DFT results

1. iridium monosilicide (space group #221): SCAN volume 12.8 Å³/atom; vs experiment: IrSi (Pnma): volume 13.99 Å³/atom (diffraction)
2. BaSrHf2O6 (space group #123): CHGNet 0.3.0 (machine-learned potential) volume 14.6 Å³/atom
3. NaLaTi2O6 (space group Fm-3m): PBEsol volume 11.5 Å³/atom
4. Ag3Ni2In (space group #187), biaxially strained by +2% in the (0001) plane: r²SCAN volume 16.1 Å³/atom
5. Cu2ZnGeTe4 (space group I-42m): PET-OMat-S (machine-learned potential) volume 28.0 Å³/atom
6. Pd3Cu (space group #65), biaxially strained by -0.8% in the (001) plane: MEAM (force field) volume 13.8 Å³/atom
7. TiHfCN (space group #8), uniaxial strain ∥ [010]: -1.5%: PET-OMAD-S (machine-learned potential) volume 10.7 Å³/atom
8. NaCrSe2 (space group R-3m), +2% biaxial strain in the (0001) plane: LDA volume 19.8 Å³/atom; vs experiment: unstrained NaCrSe2 (R-3m): volume 20.34 Å³/atom (4 K, diffraction)
9. LiInO2 (space group R-3m): MACE-MPA-0 (machine-learned potential) volume 14.0 Å³/atom
10. KSrCO3F (space group #187), biaxially strained by +2% in the (11-20) plane: PBE volume 17.2 Å³/atom; vs experiment: unstrained KSrCO3F (P-6m2): volume 16.07 Å³/atom (293 K, diffraction)
11. nickel: PBE volume 10.9 Å³/atom; vs experiment: volume 10.94 Å³/atom (293 K, diffraction)
12. TiSiO4 (space group F-43m): r²SCAN volume 20.5 Å³/atom
13. ordered In0.5Ga0.5As (space group #166): PET-MAD-S 1.6 (machine-learned potential) volume 20.9 Å³/atom
14. MoRuPt4Si6 (space group Pm): PET-OMat-S (machine-learned potential) volume 14.8 Å³/atom
15. ordered Ti0.5Zr0.5O2 (space group #166), at 10 gigapascals: r²SCAN volume 9.8 Å³/atom
16. NiAl2 (space group #139): r²SCAN+rVV10 volume 13.0 Å³/atom
17. Ti2Ni (space group Fd-3m), at 6 GPa: MEAM (force field) volume 14.0 Å³/atom; vs experiment: Ti2Ni (Fd-3m) at ambient pressure: volume 15.11 Å³/atom (diffraction)
18. cotunnite-type strontium hydride (space group #62), biaxially strained by -1.2% in the (001) plane: PBE volume 14.7 Å³/atom; vs experiment: unstrained SrH2 (Pnma): volume 14.93 Å³/atom (293 K, diffraction)
19. YLuTa2O8 (space group #3), at 4.5 gigapascals: MACE-MPA-0+D3(BJ) (machine-learned potential) volume 11.7 Å³/atom
20. ordered Hf0.75Ti0.25O2 (space group #21): PBE volume 13.5 Å³/atom
21. Cs4HfTiCl12 (space group #166): PBEsol volume 30.1 Å³/atom
22. zirconium carbosulfide MAX phase, biaxially strained by +2.4% in the (11-20) plane: r²SCAN volume 16.1 Å³/atom; vs experiment: unstrained Zr2CS (P63/mmc): volume 15.12 Å³/atom (diffraction)
23. CdHgZn2S4 (space group #156), biaxially strained by +3% in the (0001) plane: PBEsol+D3(BJ) volume 22.6 Å³/atom
24. In2AlAsSb2 (space group #44), biaxially strained by -1.5% in the (001) plane: LDA volume 29.2 Å³/atom
25. CaAgGaSb2 (space group #156), biaxially strained by -1% in the (10-10) plane: PBEsol volume 26.0 Å³/atom
26. Ge3Si8C (space group #8), uniaxial strain ∥ [100]: -4.5%: r²SCAN volume 19.4 Å³/atom
27. TaNbAsP (space group #44): PBE volume 16.8 Å³/atom
28. IrRhCo8 (space group P3m1), -1.5% biaxial strain in the (0001) plane: MACE-MPA-0 (machine-learned potential) volume 11.6 Å³/atom
29. rock-salt lithium chloride (space group #225): PET-OMat-S (machine-learned potential) volume 17.0 Å³/atom; vs experiment: volume 17.00 Å³/atom (diffraction)
30. ZrPtGe (space group #216): PET-OMat-S+D3(BJ) (machine-learned potential) volume 19.3 Å³/atom; vs experiment: ZrPtGe (Pnma): volume 16.91 Å³/atom (295 K, diffraction)
31. NbW2Mo (space group P2/m), -1% biaxial strain in the (001) plane: PBEsol volume 15.8 Å³/atom
32. RuCuAl4 (space group #123), biaxially strained by +1% in the (001) plane: r²SCAN volume 16.7 Å³/atom